Computed values

orthorhombic ordered GaP0.75As0.25 in Amm2, Zn atom occupying a Ga lattice site (next to 2 As and 2 P), on 1 of 16 sublattice sites by PBE+D3(BJ) (remark: doubtful: it includes the strain energy of another functional's geometry) → substitution energy 0.86 eV
triclinic ordered Sn0.125Si0.375Ge0.5 in P1, neutral antisite Si on the Ge sublattice (site 6 of 8), 32-site supercell, all Δμ = 0 relative to the elemental phases by DFT (PBE) (remark: doubtful) → energy of formation 0.02 eV
trigonal PtSe2Te2Ti in P-3m1, Br atom occupying a Te lattice site, Br doping level: 12.5% by rev-vdW-DF2 → density of states within about 0.4 eV of the Fermi energy 0.609 states/eV per atom, spin polarisation in the vicinity of the Fermi level 15.44 %, total magnetization of the cell 0.944 μB, maximum local spin moment 0.223 μB
cubic ordered Si0.5Sn0.5 in F-43m by rev-vdW-DF2 → bulk modulus K 54 GPa
α-moly disilicide in I4/mmm by DFT-LDA → ΔH_f -0.58 eV per atom [expt.: formation enthalpy -131.9 kJ/mol (tetragonal)]
rhombohedral C3Nb4 in R3m, (11-20) facet, thickness t = 6.2 Å by DFT (PBEsol) → E_surf 3.45 J m-2
cubic H7OZr4 in P-43m by MACE-MPA-0 (machine-learned potential) → ΔH_f -0.94 eV per atom
anatase-type zirconium(IV) oxide in I41/amd, (110) facet, thickness t = 4.2 Å by HSE06@PBE → CBM depth below vacuum 1.71 eV [expt.: ZrO2 (phase not stated): electron affinity 2.07 eV]
tetragonal actinium oxychloride in P4/nmm by DFT (PBEsol) → volume per atom 20.8 A^3/atom [expt.: volume 21.31 Å³/atom (diffraction)]
HfC, (001) film, about 12 Å thick by DFT (PBE) → density of states within about 0.2 eV of the Fermi energy 0.146 states/eV per atom
S2SeSnTeZr, ultrathin sheet by HSE03 (remark: doubtful: the step to a band edge, which was taken from another method's bands, may not hold here) → work function φ 5.20 eV
orthorhombic silicon diphosphide in Pbam, ultrathin sheet, 1 monolayer by r2SCAN+D3(BJ) → CBM depth below vacuum 4.07 eV
orthorhombic O2SZn3 in Imm2, (100) facet, thickness t = 3.5 Å by DFT (PBE) → ionization potential 6.22 eV
rhombohedral caesium hexafluorobismuthate in R-3, (11-20) facet, thickness t = 12.4 Å by r2SCAN+rVV10 → ionization potential 10.03 eV
AgCuCl2 in P3m1, (11-20) surface, 5.9 Å film by DFT (PBE) → calculated minimum direct band gap 1.544 eV
antifluorite K2O in Fm-3m, (110) surface, 4.5 Å film by hybrid DFT (HSE06) → calculated band gap 1.71 eV
monoclinic S2Se2SnTi in P2/m, ultrathin sheet, 2L by PBE+D3(BJ) → average nearest-neighbour interatomic distance 2.519 angstrom, vertical height h between the lowest and highest atoms 9.152 angstrom, average spacing between adjacent layers 5.892 angstrom
rhombohedral ordered Rb0.5K0.5H in R-3m, Ba atom occupying a K lattice site, on 1 of 7 sublattice sites by DFT (PBE) (remark: doubtful) → total magnetization of the cell 0.480 μB, maximum local spin moment 0.027 μB
rhombohedral Ge2N4Sn in R3m by PET-OMat-S (machine-learned potential) → C44 109.0 GPa, largest normal-mode wavenumber at the simulation cell's Brillouin-zone center 808.1 cm⁻¹, Poisson's ratio ν_H in the Hill approximation 0.233, calculated Vickers hardness (empirical relation) 18.18 GPa, longitudinal sound velocity v_l (polycrystalline) 7.212 km s⁻¹, transverse acoustic velocity v_T in polycrystalline form 4.253 km s⁻¹
orthorhombic AuGe2Ru in Pmn21, (100) facet, thickness t = 3.7 Å by DFT-LDA → work function φ 4.87 eV
monoclinic ordered SnS1.5Se0.5 in Cm, ultrathin sheet, 3L by r2SCAN+D3(BJ)-ATM (remark: doubtful) → harmonic average of the effective mass of holes over crystal directions 0.481 m_e
wurtzite GaN in P63mc, (10-10) surface, 11.2 Å film by PBE+D3 → ionization potential 5.52 eV [expt.: GaN (P63mc): ionisation energy 7.5 eV (p-type; sum of electron affinity and band gap)]
Li3As in Fm-3m, (110) surface, 19.5 Å film by PBE+D3(BJ) → calculated band gap 1.18 eV
monoclinic lithium metatitanate in C2/c, (010) facet, thickness t = 4.3 Å by revPBE → ionization potential 5.78 eV
chalcopyrite magnesium germanium diarsenide by DFT (PBE) → volume per atom 25.5 A^3/atom
tetragonal lithium nitride hydride in I41/a, (001) facet, thickness t = 12.3 Å by rSCAN → ionization potential 2.54 eV
Heusler InMnNi2 by DFT (r2SCAN) → density of states within about 0.4 eV of the Fermi energy 0.575 states/eV per atom, spin polarisation in the vicinity of the Fermi level -38.49 %, maximum local spin moment 3.781 μB [expt.: ordered moment 3.7 μB (for Mn, 15 K, XMCD)]
anatase hafnium(IV) oxide in I41/amd by HSE06@PBE → calculated minimum direct band gap 6.559 eV [expt.: HfO2 (monoclinic, P21/c): smallest direct gap 5.61 eV (powder, 300 K, diffuse reflectance)]
rocksalt strontium monotelluride, (110) facet, thickness t = 9.5 Å by RPBE (remark: doubtful: it includes the strain energy of another functional's geometry) → E_surf 0.47 J m-2
TlVC2 in R3m, (11-20) surface, 5.2 Å film by DFT (PBE) → calculated band gap 0.17 eV
monoclinic CoNiSe4 in P2/m, (110) facet, thickness t = 11.6 Å by PET-OMat-S (machine-learned potential) → E_surf 0.31 J m-2
2H-SSeW, ultrathin sheet, 3L by DFT (PBE) (remark: doubtful: the gap is so narrow that the bands may be inverted) → harmonic average of the effective mass of holes over crystal directions 0.992 m_e